Simulation summary

Formula	Symmetry	Method	Calculated electronic band gap [eV]	experiment
triclinic NiRh₆Ir₂	P-1	r2SCAN meta-GGA	0.00	-
monoclinic MnVO₄	Cm	HSE06 hybrid DFT	1.98	-
triclinic C₁₂H₁₁IO	P-1	HSE06 hybrid DFT	4.55	-
rhombohedral Sc₃Rh₄Zn	R-3m	r2SCAN meta-GGA	0.00	-
triclinic Cr(O₂)F₄	P-1	HSE06 hybrid DFT	0.78	-
ZnUF6	C2/m	HSE06 hybrid DFT	3.56	-
tetragonal NaCr₂ThO₈	I-4m2	HSE06 hybrid DFT	2.13	-
monoclinic Li₃MnSc₂S₆	C2/m	HSE06 hybrid DFT	0.28	-
hexagonal CsNiCl₃ (cesium nickel chloride)	P6₃/mmc	HSE06 hybrid DFT	4.47	optical gap = 3.51 eV (powder, diffuse reflectance)
orthorhombic Cs₂Zn₃SiAs₄	C222	HSE06 hybrid DFT	0.79	-
CrMoSe2S2	P-6m2	HSE06 hybrid DFT	0.23	-
triclinic Pd(O₂)F₂	P-1	HSE06 hybrid DFT	2.16	-
K2Hg3Ge2S8	C2	HSE06 hybrid DFT	2.33	band gap = 2.7 eV (monoclinic)
monoclinic Li₂PbHgF₈	C2/m	HSE06 hybrid DFT	3.60	-
rock-salt ytterbium monoxide	-	HSE06 hybrid DFT	0.63	YbO (Fm-3m): band gap = 0.25 eV (film, optical absorption)
Pd6Al2B	Fm-3m	r2SCAN meta-GGA	0.00	-
monoclinic Cs₂CoTeO₆	C2/m	r²SCAN+U	1.71	-
trigonal KTlCdF₆	P312	r2SCAN meta-GGA	3.79	-
Mg3PtGa3	C2/m	r2SCAN meta-GGA	0.00	-
cubic LiCaTlPb	F-43m	r2SCAN meta-GGA	0.00	-
monoclinic CsTl₂PaBr₈	P2/m	HSE06 hybrid DFT	2.17	-
Ce2ZrSe5	Pnma	HSE06 hybrid DFT	1.34	-
triclinic C₁₅H₁₀ClNOS₂	P-1	r²SCAN+rVV10	2.67	-
rhombohedral K₃In₃RuO₈	R-3m	HSE06 hybrid DFT	1.88	-
monoclinic Sr₂CuReO₆	C2/m	HSE06 hybrid DFT	1.07	-
monoclinic GeIrTe	P2₁/c	r2SCAN meta-GGA	0.94	-
Zn3Cr4(PO4)6	P-1	HSE06 hybrid DFT	4.41	-
hexagonal Ba₂AgAuAs₂	P-6m2	HSE06 hybrid DFT	0.00	-
YScAs	I4/mmm	r2SCAN meta-GGA	0.00	-
monoclinic Tl₂RuF₆	C2/m	r2SCAN meta-GGA	0.66	-
cubic Ag₂Zn₂F₇	Fd-3m	HSE06 hybrid DFT	0.00	-
hexagonal NaBeSb	P6₃/mmc	HSE06 hybrid DFT	1.48	-